Calculated properties

When CoNiW2P4 (P-3m1) is calculated with r²SCAN, the min. optical phonon freq. at Γ (imag. as negative) is 97.68 1/cm. When Rh2ZnIn (P4/mmm) is calculated with r2SCAN+SOC, the DOS within ~0.2 eV of E_F is 0.313 states/eV per atom and the ⟨v_F⟩ is 6.296 10⁵ m/s. When In5P4Sb (I-4m2) is calculated with GGA-PBEsol, the cell volume per atom is 27.1 Å³/atom. When Sc4BiSb3S4 (I4mm) is calculated with HISS, the DOS within ~0.4 eV of E_F is 0.325 states/eV per atom. We ran BEEF-vdW on HfSeTe (P3m1) and found that its cell volume per atom is 30.0 Å³/atom. When CeSnO4 (P4/mmm) (-4.5% equibiaxial strain in (001), other strain components zero) is calculated with SevenNet-l3i5 (machine-learned potential) (remark: without LO-TO splitting), the highest optical phonon frequency at Γ is 636 1/cm. We ran optB88-vdW on L21 Co2FeAl and found that its calculated bandgap energy is 0.00 eV. We ran MS0 on AgNCO (P21/m) (remark: doubtful: it includes the strain energy of another functional's geometry) and found that its formation energy per atom is -0.18 eV per atom. As measured, it has a formation enthalpy of -95.4 kJ/mol. When NbCu2 (P6/mmm) (under 12 GPa) is calculated with PET-OMAD-S (machine-learned potential), the min. optical phonon freq. at Γ (imag. as negative) is 100.5 1/cm. We ran GGA-PBEsol on TaW3 (Immm) and found that its min. optical phonon freq. at Γ (imag. as negative) is 147.1 1/cm, its electron-phonon coupling strength λ is 0.165 and its electron mean free path λ (300 K) is 27.94 nm. We ran HSE06 on InAl2NAs2 (Cm) (remark: doubtful: it includes the strain energy of another functional's geometry) and found that its formation energy per atom is -0.49 eV per atom. When GaAlSb2 (R3m) is calculated with PET-OMAD-S (machine-learned potential), the bulk modulus B_0 is 47 GPa. We ran MACE-MPA-0 (machine-learned potential) on CoAuIn3 (P3m1) and found that its modulus of rigidity (Hill average) is 34.05 GPa, its polycrystalline Young's modulus (Hill) is 90.22 GPa, its single-crystal elastic constant C11 is 124.6 GPa, its single-crystal elastic constant C12 is 67.15 GPa, its single-crystal elastic constant C13 is 57.34 GPa and its single-crystal elastic constant C33 is 162.4 GPa. We ran r²SCAN on Cd4Zn4S7Se (P3m1) (remark: without LO-TO splitting) and found that its highest optical phonon frequency at Γ is 339 1/cm. We ran LDA on platinum (I4/mmm) and found that its cell volume per atom is 14.9 Å³/atom. As measured, Pt (Fm-3m) has a volume of 15.09 Å³/atom (diffraction). When 312 MAX phase Ti3C2Ge (+0.8% equibiaxial strain in (0001)) is calculated with r²SCAN, the cell parameter a is 3.115 Å, the c lattice constant is 17.72 Å, the density ρ is 5.356 g/cm³, the mean nearest-neighbour (NN) spacing is 2.223 Å, the shortest C nearest-neighbour distance is 2.095 Å and the longest C bond length in the first coordination shell is 2.207 Å. When unstrained Ti3C2Ge (P63/mmc) is measured, a = 3.07, c = 17.76 Å and the density is 5.55 g/cm³ (theoretical density from lattice parameters). We ran rev-vdW-DF2 on Al5AgSe8 (F-43m) and found that its calculated bandgap energy is 0.33 eV. We ran HSE06 on Ga2Al3PSb4 (R3m) ([0001], [11-20] shear strain component = +1.5%) and found that its calculated E_g (direct) is 0.661 eV, its E_strain is 0.617 meV per atom and its shear stress is 0.483 GPa. When germanium(IV) sulfide (I-42d) (+1.2% equibiaxial strain in (110)) is calculated with rev-vdW-DF2 (remark: doubtful: it relaxed to a cell whose proportions differ from the given one's by over 8%; without LO-TO splitting), the highest optical phonon frequency at Γ is 377 1/cm. When SrAg2In (F-43m) is calculated with vdW-DF3-opt2, the formation energy per atom is -0.16 eV per atom. When MgGa2Se4 (P-42m) is calculated with r²SCAN, the min. optical phonon freq. at Γ (imag. as negative) is 81.47 1/cm. When CaScGa (P4/nmm) is calculated with GGA-PBEsol (remark: without LO-TO splitting), the highest optical phonon frequency at Γ is 220 1/cm. When NiAs-type magnesium selenide is calculated with TASK, the calculated E_g (direct) is 4.783 eV. Experiment gives MgSe (zinc blende, F-43m) a band gap of 4.05 eV (300 K). When wurtzite gallium(III) phosphide (P63mc) (+1.5% equibiaxial strain in (10-10)) is calculated with r2SCAN+D3(BJ)-ATM, the min. optical phonon freq. at Γ (imag. as negative) is 83.18 1/cm, the mean electronic dielectric constant ε_∞ is 9.266 and the zero-frequency electronic refractive index (directional average) is 3.044. When unstrained GaP (F-43m) is measured, the electronic permittivity is 9.1 (optical dielectric constant). When unstrained GaP (sphalerite, F-43m) is measured, the refractive index is 3.37.